{"formula": "ullmannite NiSbS", "case": "Cu_Ni defect, substitution level 1/8", "xc": "PET-OMat-S (machine-learned potential)", "substitution energy E_sub [eV]": 0.7}
{"formula": "cotunnite (PbCl₂)", "case": "(100) surface, 11.3 Å thick layer", "xc": "optB86b-vdW", "theoretical minimum direct energy gap [eV]": 2.854, "measured": "bulk PbCl2 (orthorhombic, Pnma): band gap 4.86 eV (5 K, from n=1 and n=2 excitons, assumed hydrogenic, exciton series)"}
{"formula": "MoW₃S₆Se₂", "sg": "Cm", "xc": "PBE+D3(BJ)", "a-axis length [Å]": 12.37, "lattice constant b [Å]": 3.187, "length of lattice vector c [Å]": 11.03}
{"formula": "Ni₂LuB₂C", "sg": "I4/mmm", "case": "Cu_Ni defect, Cu doping level: 25%", "xc": "DFT (PBE)", "remark": "doubtful: the average over energy may be far from the value at the Fermi level itself, and can even change the other way", "density of states within about 0.4 eV of the Fermi energy [states/eV per atom]": 0.453}
{"formula": "Pb₂SO", "case": "nanosheet", "xc": "DFT (PBE)", "EA [eV]": 2.8}
{"formula": "FeSi-type AlPt", "xc": "PW91", "remark": "doubtful", "density of states within about 0.2 eV of the Fermi energy [states/eV per atom]": 0.186}
{"formula": "AgLuSe₂", "sg": "P2₁2₁2₁", "case": "(001) surface, 6.7 Å thick layer", "xc": "DFT (r2SCAN)", "EA [eV]": 3.8}
{"formula": "Cu₂As", "sg": "P4/nmm", "case": "(001) surface, 11.9 Å thick layer", "xc": "PET-MAD-S 1.6 (machine-learned potential)", "surface energy [J/m2]": 0.7}
{"formula": "Nb₃Ta₃C₂N₄", "sg": "Cm", "xc": "PET-OMat-S (machine-learned potential)", "isotropic shear modulus μ (Hill approximation) [GPa]": 159.8, "Young's modulus E in the Hill approximation [GPa]": 403.8, "maximum phonon frequency at Γ (simulation cell) [1/cm]": 715.1, "formation energy referenced to the Amm2 phases of Ta₃CN₂ and Nb₃CN₂ [meV/atom]": -0.458, "Voigt-Reuss-Hill Poisson ratio ν_VRH": 0.263, "longitudinal acoustic velocity (polycrystalline average) [km/s]": 6.872}
{"formula": "silver subfluoride (Ag₂F)", "sg": "P3̄m1", "case": "(101̄0) surface, 12.7 Å thick layer", "xc": "r2SCAN+D3(BJ)", "electron work function [eV]": 5.1}
{"formula": "SnSiO4", "sg": "P21212", "case": "(010) surface, 7.4 Å film", "xc": "DFT-LDA", "EA [eV]": 5.7}
{"formula": "Pb₂SSe", "sg": "P4/nmm", "xc": "hybrid DFT (HSE06)", "theoretical minimum direct energy gap [eV]": 0.694, "measured": "PbS0.5Se0.5 (alloy, Fm-3m): band gap 0.33 eV (300 K)"}
{"formula": "Zr2TiN3", "sg": "Immm", "xc": "DFT (r2SCAN)", "remark": "doubtful: it includes the strain energy of another functional's geometry", "formation energy per atom [eV per atom]": -1.9}
{"formula": "TiHfO₄", "sg": "I4₁md", "xc": "DFT (r2SCAN)", "cell volume per atom [Å³/atom]": 11}
{"formula": "SnS2", "sg": "Fd-3m", "case": "Al substituting for Sn, 12.5% Al", "xc": "DFT (PBEsol)", "a-axis length [Å]": 10.25, "average distance from the dopant site to its 6 nearest neighbors [Å]": 2.441, "ΔV_atom/V_atom [%]": -2.839}
{"formula": "GaBNP", "sg": "R3m", "xc": "HSE06@PBE", "theoretical E_g [eV]": 1.5}
{"formula": "CdO", "sg": "P4₂/mnm", "case": "v_O⁰ defect, 32-site supercell", "xc": "DFT (r2SCAN)", "theoretical maximum gap around the Fermi energy [eV]": 1.255, "theoretical energy gap between occupied and unoccupied states [eV]": 1.255, "measured": "undoped CdO (Fm-3m): optical gap 2.5 eV (direct)"}
{"formula": "Bi₂MnSe₂Te₂", "sg": "R3̄m", "case": "nanosheet, 1 ML", "xc": "PBE+D3(BJ)", "EA [eV]": 3.8}
{"formula": "PbIn₈La₃", "sg": "Pmmm", "xc": "DFT (r2SCAN)", "a-axis length [Å]": 4.773, "lattice constant b [Å]": 4.827, "length of lattice vector c [Å]": 14.30}
{"formula": "PtK₂F₆", "sg": "P3̄m1", "case": "O_F defect, O doping level: 8.33%", "xc": "HSE06@PBE", "theoretical energy gap between occupied and unoccupied states [eV]": 2.288, "net μ_spin per cell [Bohr magnetons]": 1, "highest spin moment of any atom [Bohr magnetons]": 0.386}
{"formula": "Au", "sg": "Fm-3m", "case": "(001) surface, 10.2 Å film", "xc": "DFT (PBEsol)", "average nearest-neighbor distance [Å]": 2.864, "film thickness measured between the outermost atomic centers [Å]": 8.089, "smallest interatomic separation [Å]": 2.859}
{"formula": "Ge₃C", "sg": "P3m1", "case": "Ge_C⁰ defect (site 1 of 2), Ge-rich limit, 32-atom supercell", "xc": "PET-OMat-S (machine-learned potential)", "E_form [eV]": 0.9}
{"formula": "AuCoSi₂", "sg": "Pmn2₁", "xc": "PW91", "cell volume per atom [Å³/atom]": 15}
{"formula": "Si₂CGe", "sg": "P3m1", "case": "(112̄0) surface, 6.9 Å thick layer", "xc": "DFT (PBEsol)", "average nearest-neighbor distance [Å]": 2.049, "film thickness measured between the outermost atomic centers [Å]": 6.979, "smallest interatomic separation [Å]": 1.780}
{"formula": "SnPtS4", "sg": "P2/m", "case": "sheet, 1 layer", "xc": "hybrid DFT (HSE06)", "theoretical minimum direct energy gap [eV]": 2.657}
{"formula": "cubic perovskite RbMgF3", "sg": "Pm-3m", "case": "Sr substituting for Rb, 25% Sr", "xc": "DFT (PBEsol)", "remark": "doubtful", "net μ_spin per cell [Bohr magnetons]": 0.343, "highest spin moment of any atom [Bohr magnetons]": 0.009}
{"formula": "PbZn₃", "sg": "Pm3̄m", "xc": "MACE-MPA-0 (machine-learned potential)", "cell volume per atom [Å³/atom]": 20}
{"formula": "Sn₂GeSi", "sg": "Cm", "xc": "DFT (PBEsol)", "wavenumber of the lowest-lying optical phonon at the Brillouin zone centre (negative if imaginary) [1/cm]": 37.77}
{"formula": "WTa", "sg": "Cmme", "case": "(010) surface, 11.5 Å thick layer", "xc": "DFT (r2SCAN)", "surface energy [J/m2]": 3.0}
{"formula": "GaBPAs", "sg": "P3m1", "case": "P_B⁰ defect, vs. pure elements, 36 atoms/cell", "xc": "PET-OMat-S (machine-learned potential)", "E_form [eV]": 0.7}
{"formula": "SnNbTi₂Sr₄O₁₂", "sg": "I4/mmm", "xc": "DFT (PBE)", "remark": "doubtful", "density of states within about 0.4 eV of the Fermi energy [states/eV per atom]": 0.209, "spin polarization near the Fermi level [%]": 26.13}
{"formula": "Cd8S7Se", "sg": "Cmmm", "case": "neutral S vacancy (site 3 of 3), 32-atom cell", "xc": "DFT-LDA", "theoretical energy gap between occupied and unoccupied states [eV]": 0.000}